Simulation summary

potassium nitrate [#160] by HSE -> V/N 16.2 A^3/atom; vs experiment: volume 15.53 Å³/atom (298 K, diffraction)
CsBiNb2O7 [Pmc21] by HSE -> total (electronic + ionic) dielectric constant 24.3